The (111) surface of K2PdCl6 (Fm-3m) (23.0 Å film) was studied in DFT (PBE), where its E_surf equals 0.06 J m-2.
Ba3Cd2Sb4 (C2/m) was studied in DFT (PBE), where its formation energy equals -0.77 eV atom⁻¹.
In4S4TeSe (P1) was studied in PET-OMat-S (machine-learned potential), where its transverse wave speed cT in a polycrystalline solid equals 1.714 km s⁻¹ and its elastic-constant Debye temperature TD equals 196.3 K.
Experiment gives TiN (Fm-3m) a work function of 4.6 eV. Within DFT (PBEsol), a (001) slab of rock-salt titanium(III) nitride (Fm-3m) (6.3 Å thin film) is found to have a workfunction of 2.92 eV.
Ag4Br3Cl (Pm-3m) was studied in DFT (PBE), where its volume per atom equals 24.2 A^3/atom.
Within SevenNet-l3i5 (machine-learned potential), a nanosheet of hafnium zirconium vanadium selenide (HfZr2VSe8) (C2/m) (1-layer slab) (remark: doubtful: it includes the strain energy of another functional's geometry) is found to have a formation energy of -1.13 eV atom⁻¹.
Within SevenNet-0 (machine-learned potential), Sn substituting for Ge in Si7Ge (P-43m) (1 in 4) is found to have a substitution energy of 0.44 eV.
Within HSE06@PBE, a slab model of the (10-10) surface of SiO2 (silicon(IV) oxide) (t ≈ 7 Å, outermost O atoms replaced with Se) is found to have a valence band maximum below the vacuum level of 6.83 eV.
Within DFT (PBE), a neutral vacant Ge site (Va_Ge) (site 1 of 3) in SnGe3Si8 (P3m1) (36-atom simulation cell) is found to have a calculated energy separation between the highest filled and lowest empty states of 0.000 eV.
Within DFT (PBE), Bi replacing Sn (Bi_Sn) (site 2 of 2) in Sn2GeSiO8 (Pmmm) (substitution level 1/8) (remark: doubtful) is found to have a net magnetic moment of the simulation cell (spin only) of 0.174 Bohr magnetons and a largest atomic spin magnetic moment of 0.034 Bohr magnetons.
When bulk CoC2N2S2 (C2/m) is measured, the band gap is 3.2 eV (powder, diffuse reflectance). Within r2SCAN+rVV10, a nanosheet of CoC2N2S2 (C2/m) (1-layer slab) is found to have a calculated band gap Eg of 0.22 eV.
lead zirconium oxide (PbZr3O8) (Cmmm) was studied in DFT (PBEsol), where its electron effective mass equals 0.47 m0.
A (010) slab of niobium vanadium oxide (NbVO5) (Cm) (7.5 Å thin film) was studied in DFT-LDA, where its valence band maximum below the vacuum level equals 7.36 eV.
Within PBE+D3(BJ), Te7Se5 (P1) is found to have an average distance between Se and its 2 nearest neighbours of 2.644 Å.
B replacing C (B_C) (next to 4 Nb and 2 Ta) in TaNb3C2N2 (Pm) (25% B doping) was studied in DFT (PBE), where its density of states N(E) averaged over approximately EF ± 0.4 eV equals 0.569 states/eV per atom.
Within r2SCAN meta-GGA, ZrSnGe2O8 (C222) is found to have a calculated band gap Eg of 2.70 eV.